| Compound | Symmetry | Case | Functional | Remark | Result | observed |
|---|---|---|---|---|---|---|
| WMoSeTe<sub>3</sub> | - | atomically thin sheet | HSE06 hybrid DFT | doubtful | electron affinity χ 3.52 eV | - |
| Ga2LuAlO6 | R3 | -1% uniaxial strain along [0001] | SevenNet-l3i5 (machine-learned potential) | - | strain energy per atom 0.719 meV per atom; tension-positive uniaxial stress -2.211 GPa | - |
| rhombohedral ordered ZnSe<sub>0.4</sub>Te<sub>0.6</sub> | R3m | (0001) biaxial strain, ε = -3.6% | DFT (PBEsol) | - | cell parameter a 4.027 Å; c lattice constant 52.25 Å; volumetric mass density 5.890 g cm⁻³; average nearest-neighbor distance ⟨d<sub>NN</sub>⟩ 2.495 Å; d<sub>min</sub>(Te–first shell) 2.551 Å; maximum first-shell Te–neighbour separation r<sub>max</sub> 2.618 Å | - |
| hexagonal Zr<sub>6</sub>GaSn | P-6m2 | (0001) biaxial strain, ε = -1% | DFT (PBE) | doubtful: the average over energy may be far from the value at the Fermi level itself, and can even change the other way | electronic density of states near the Fermi level (within about 0.2 eV) 0.634 states/eV per atom | - |
| AuCrS2 | No. 166 | - | PET-OMat-S (machine-learned potential) | - | volume per atom 19.4 Å3/atom | AuCrS2 (R3m): volume 18.78 Å³/atom (diffraction) |
| trigonal W<sub>3</sub>MoS<sub>7</sub>Se | P3m1 | (0001) biaxial strain, ε = +1% | PBE+D3(BJ) | - | ε<sub>⊥</sub> (normal to the (0001) plane) -0.333 % | - |
| ScVBr6 | P-31m | - | DFT (PBE) | - | electronic density of states near the Fermi level (within about 0.2 eV) 0.745 states/eV per atom; spin polarisation of the electronic states near the Fermi level 100 %; highest spin moment of any atom 1.770 Bohr magnetons | - |
| monoclinic Mo<sub>2</sub>Re<sub>2</sub>S<sub>5</sub>Se<sub>3</sub> | Pm | - | PBE+D3(BJ) | - | electronic density of states near the Fermi level (within about 0.4 eV) 0.428 states/eV per atom | - |